Computed values

Compound; Symmetry; System; Method; Remark; Result; expt.
orthorhombic Pb4SSe3; Cmmm; iodine at the selenium position (site 1 of 2), sublattice concentration 1/12; r2SCAN; doubtful: the k-mesh, or the interpolation on it, may be too coarse; computed largest gap near E_F 0.626 eV; -
orthorhombic In3Ga4P6As; Imm2; -; TM; -; "computed largest gap near E_F 0.998 eV; computed energy gap between occupied and unoccupied states 0.998 eV"; -
ZrSi3O8; Cmmm; neutral Si vacancy (site 2 of 2), 24-atom cell; PBE0; doubtful: the run may have ended in a false, metastable or unconverged electronic or spin state; "computed largest gap near E_F 4.654 eV; computed energy gap between occupied and unoccupied states 0.219 eV; net spin magnetization integrated over the cell 1.999 μ_B; largest local spin magnetic moment μ_spin 0.767 μ_B"; -
rhombohedral LiCa3SbO6; R-3c; zinc at the calcium position, sublattice concentration 1/12; r2SCAN; -; "computed largest gap near E_F 3.994 eV; computed energy gap between occupied and unoccupied states 3.994 eV"; -
thortveitite-type scandium pyrogermanate; -; indium at the germanium position, sublattice concentration 1/6; DD-r2SCANH; doubtful; computed largest gap near E_F 4.402 eV; -
Y3Sc2InN6; P2/m; neutral Sc-on-Y antisite (site 1 of 2), 24-atom cell; evGW0@PBEsol; -; "computed largest gap near E_F 1.302 eV; computed energy gap between occupied and unoccupied states 1.302 eV"; -
Ba3W2O9; R-3c; Hf substituting for Ba, 1 in 6; HSE06; -; "computed largest gap near E_F 2.885 eV; computed energy gap between occupied and unoccupied states 1.873 eV"; -
pyrite-type SiN2; -; tin at the silicon position, sublattice concentration 1/16; DSH; -; "computed largest gap near E_F 6.979 eV; computed energy gap between occupied and unoccupied states 6.979 eV"; -
monoclinic silver bismuth tungstate; C2/m; neutral tungsten interstitial, supercell of 24 atoms; PBEsol; -; "computed largest gap near E_F 0.319 eV; computed energy gap between occupied and unoccupied states 0.112 eV"; -
orthorhombic Ba2SiO4; Pnma; B substituting for Si, 1 in 4; r2SCAN; -; "computed largest gap near E_F 4.354 eV; computed energy gap between occupied and unoccupied states 0.473 eV"; -
trigonal In2AlP3; P3m1; -; TASK; -; "computed largest gap near E_F 2.291 eV; computed energy gap between occupied and unoccupied states 2.291 eV"; -
tetragonal In7As5Sb2; I-4m2; -; HISS; -; "computed largest gap near E_F 0.431 eV; computed energy gap between occupied and unoccupied states 0.431 eV"; -
PbBPO5; P3121; -; r2SCAN+rVV10; -; "computed largest gap near E_F 5.054 eV; computed energy gap between occupied and unoccupied states 5.054 eV"; -
rhombohedral Ga3NP2; R3; neutral oxygen interstitial, supercell of 24 atoms; PBEsol0; -; "computed largest gap near E_F 1.256 eV; computed energy gap between occupied and unoccupied states 1.256 eV"; -
hexagonal perovskite Ba5Ta4O15; -; cesium at the barium position (site 1 of 3), sublattice concentration 1/5; DD-PBE0; doubtful: the k-mesh, or the interpolation on it, may be too coarse; computed largest gap near E_F 4.159 eV; undoped Ba5Ta4O15 (hexagonal layered perovskite, P-3m1): optical gap = 3.97 eV (powder, 298 K, UV-vis diffuse reflectance)
AgInSe2O8; C2/m; neutral Se interstitial, 36-atom cell; PBEsol; -; "computed largest gap near E_F 0.944 eV; computed energy gap between occupied and unoccupied states 0.944 eV"; -
trigonal Cd3HgZn2S6; P3m1; -; HSE06; -; "computed largest gap near E_F 1.827 eV; computed energy gap between occupied and unoccupied states 1.827 eV"; -
monoclinic SnSi9; Cm; phosphorus at the silicon position (site 1 of 5), sublattice concentration 1/27; HSE06; -; "computed largest gap near E_F 0.521 eV; computed energy gap between occupied and unoccupied states 0.000 eV"; -
double perovskite MgLa2HfO6; -; sulfur at the oxygen position (site 1 of 3), sublattice concentration 1/24; vdW-DF3-opt1; -; "computed largest gap near E_F 3.991 eV; computed energy gap between occupied and unoccupied states 3.991 eV"; -
triclinic KH4MnO2Cl3; P-1; -; HSE06; -; "computed largest gap near E_F 5.078 eV; computed energy gap between occupied and unoccupied states 5.078 eV; largest local spin magnetic moment μ_spin 4.589 μ_B"; -
tetragonal Sr2TiPtO6; I4/m; -; vdW-DF2; -; "computed largest gap near E_F 1.107 eV; computed energy gap between occupied and unoccupied states 1.107 eV"; -
rhombohedral In2Al5P4As3; R3m; -; HSE06; -; "computed largest gap near E_F 1.411 eV; computed energy gap between occupied and unoccupied states 1.411 eV"; -
triclinic NaTePO5; P-1; fluorine at the oxygen position (site 5 of 5), sublattice concentration 1/20; HSE06; -; "computed largest gap near E_F 2.115 eV; computed energy gap between occupied and unoccupied states 1.578 eV; net spin magnetization integrated over the cell 1 μ_B; largest local spin magnetic moment μ_spin 0.189 μ_B"; undoped NaTePO5 (P-1): band gap = 3.83 eV (powder, 298 K, UV-vis-NIR diffuse reflectance)
In8PAs6Sb; Cm; -; HSE06; -; "computed largest gap near E_F 0.246 eV; computed energy gap between occupied and unoccupied states 0.246 eV"; -